Computed values

Calculations on Ru2Ni2Cu in No. 12 with PBE (remark: doubtful: it includes the strain energy of another functional's geometry) yield an E_f of 0.15 eV atom⁻¹.
With PBE, we obtain for B at the N position (B_N) (next to 6 Ti) in Ti3MoAl2N2 in No. 156 (1 in 8) a substitutional energy of 2.65 eV.
Calculations on a neutral As vacancy in CuAu-ordered InAlAs2 in P-4m2 (32-atom cell) with PBE yield a theoretical largest energy gap near the Fermi level of 0.814 eV and a theoretical energy gap between occupied and unoccupied states of 0.000 eV.
Calculations on a Pt2Mo-type VNi2(001) slab (11.3 Å film) with PBEsol yield a work function φ of 4.99 eV.
Calculations on In4AsSb3 in No. 215 with r²SCAN yield an average volume per atom of 33.5 Å^3/atom.
With r²SCAN, we obtain for PdHg2Al in No. 6 (remark: doubtful: it includes the strain energy of another functional's geometry) an E_f of -0.16 eV atom⁻¹.
Calculations on Sn2S3Se in C2/m with r2SCAN+D3(BJ) yield an average interlayer spacing of 6.023 Å.
Calculations on a LaSi2NbO8(100) slab in No. 119 (6.9 Å film) with PBEsol yield an E_vac − E_CBM of 4.61 eV.
Calculations on Ga4P3As in No. 38 with revPBE+D3(BJ) yield a theoretical band gap Eg of 1.23 eV. In experiments on GaP0.75As0.25 (alloy, F-43m), the band gap is 2.12 eV (300 K, indirect, single-crystal epitaxial film, optical measurement).
With PBE+D3(BJ), we obtain for a two-dimensional crystal of Al2SSe (remark: doubtful) an E_vac − E_CBM of 4.00 eV.
Calculations on a sheet of epsilon-InSe in P-6m2 (1 layer) with PBE+D3(BJ) yield a cleaving energy of 0.30 J/m².
Calculations on a two-dimensional crystal of InGaSSe in No. 160 (1 layer) with PBE+D3 yield a theoretical minimum direct band gap of 1.251 eV.
Calculations on beta-tridymite SiO2 with SevenNet-0 (machine-learned potential) yield an average volume per atom of 17.3 Å^3/atom. Experimentally, SiO2 (P63/mmc) has a volume of 15.23 Å³/atom (diffraction).
Calculations on the neutral Li interstitial (Li_i) in HfTe2 in No. 164 (under +1.2% of biaxial strain in the (0001) plane, 27-atom cell) with LDA yield a density of states within about 0.4 eV of the Fermi energy of 0.304 states/eV per atom.
With HSE06, we obtain for a two-dimensional crystal of WSSe (remark: doubtful) an E_vac − E_CBM of 3.29 eV.
With PBEsol, we obtain for HfZrNbN3 in No. 107 an E_f of -1.73 eV atom⁻¹.
Calculations on NbWS4 in Pm with r²SCAN yield a theoretical band gap Eg of 0.00 eV.
Calculations on Ba2Se3S in Pc with MACE-MPA-0+D3(BJ) (machine-learned potential) yield a K0 of 36 GPa.
With HSE06, we obtain for a rock salt PbTe(001) slab (16.1 Å film) an E_vac − E_CBM of 3.59 eV. When PbTe (Fm-3m) is measured, the electron affinity is 4.6 eV (photoemission).
Calculations on neutral antisite Te on the Se sublattice (Te_Se) (next to 1 Al and 2 In) in a sheet of In2Al2Se3Te3 (20-atom cell) with PBE yield an out-of-plane distance between the outermost atoms of 7.108 Å, a mean outward displacement of first-shell atoms from the defect site of 0.072 Å and a maximum host-atom displacement Δr_max of 0.181 Å.
Calculations on a CdO(110) slab in No. 216 (7.3 Å film) with r2SCAN+D4 yield a theoretical band gap Eg of 0.90 eV. In experiments on bulk CdO (Fm-3m), the optical gap is 2.5 eV (direct).
Calculations on the (100) surface of Si3Ge2Sn in Imm2 (6.0 Å film, hydrogen-capped) with PET-MAD-S 1.6 (machine-learned potential) yield a surface energy referenced to the bulk and molecular H2 of 0.337 J/m².
Calculations on a ScInN2(001) slab in No. 141 (6.8 Å film) with PET-OMAD-S (machine-learned potential) yield a γ_surf of 1.11 J/m².
Calculations on Pd12ZrGe2Si3 in No. 174 with PBE (remark: doubtful: the cell and its end members may not have kept one structure) yield a formation energy referenced to the P-6 phases of Pd4GeSi and Pd4ZrSi of -0.480 meV atom⁻¹.